First-principles data

1. Ta$_{3}$GaC$_{2}$ in P6$_{3}$/mmc: GGA-PBEsol cell volume per atom 13 Å^3/atom
2. tetragonal Mn$_{3}$Ge in I4/mmm: r²SCAN (remark: not the ground state; doubtful) magnetization M 1.3 μ_B/atom; vs lab value: saturation moment per atom 0.23 μB (D0_22, 298 K, composition Mn3.4Ge)
3. indium antimonide (InSb) in Cmcm, under biaxial strain of +3.6% in the (010) plane: HSE12s (remark: without LO-TO splitting) highest phonon wavenumber at q = 0 (without LO–TO splitting) 161 cm-1; vs lab value: unstrained InSb (zinc blende, F-43m): highest zone-centre phonon 180 cm⁻¹ (Raman spectroscopy)
4. Ca2AuN in No. 166: r2SCAN0 computed minimum direct band gap 2.310 eV
5. Sn$_{2}$SSe$_{2}$Te in P3m1: r2SCAN+D3(BJ) min. optical phonon freq. at Γ (imag. as negative) 23.29 cm-1
6. BeTlAlSe$_{4}$ in I$\bar{4}$: GGA-PBEsol C$_{13}$ 34.21 GPa, C$_{33}$ 61.44 GPa, C$_{44}$ 33.05 GPa, ν$_{VRH}$ 0.267, longitudinal sound speed in the polycrystalline material 3.625 km s⁻¹, polycrystalline shear wave velocity 2.043 km s⁻¹
7. HgSc4As4Se in No. 160: GGA-PBEsol (remark: doubtful) directionally averaged hole effective mass (harmonic mean) 2.225 m_0
8. Ir$_{6}$SiGe in I$\bar{4}$2m: LDA cell volume per atom 14 Å^3/atom
9. La$_{3}$YTe$_{4}$F$_{4}$ in P2/m: GGA-PBEsol E$_{f}$ -2.5 eV atom⁻¹
10. SrIrNiB$_{2}$ in I$\bar{4}$m2: AM05 D(E) averaged from about 0.2 eV below to about 0.2 eV above E$_{F}$ 0.397 states/eV per atom
11. Al$_{2}$PAs in P3m1: LDA cell volume per atom 21 Å^3/atom
12. Rb$_{2}$Be$_{2}$BrCl$_{5}$ in Cm: GGA-PBEsol E$_{f}$ -1.7 eV atom⁻¹
13. Ta$_{2}$W$_{4}$Nb in R$\bar{3}$m: PET-MAD-S 1.6 (machine-learned potential) min. optical phonon freq. at Γ (imag. as negative) 105.8 cm-1
14. Sc$_{5}$FeSe$_{6}$ in P$\bar{3}$1m: r²SCAN (remark: not the ground state) C$_{13}$ 77.11 GPa, C$_{33}$ 148.6 GPa, C$_{44}$ 65.97 GPa, highest spin moment of any atom 2.899 Bohr magnetons, ν$_{VRH}$ 0.260, longitudinal sound speed in the polycrystalline material 4.928 km s⁻¹
15. MgZnCdS$_{3}$ in P1: r²SCAN E$_{f}$ -1.2 eV atom⁻¹
16. fluorite-type platinum dialuminide in Fm$\bar{3}$m: HISS computed energy gap 0.0 eV; vs lab value: band gap 0 eV (a metal, no gap)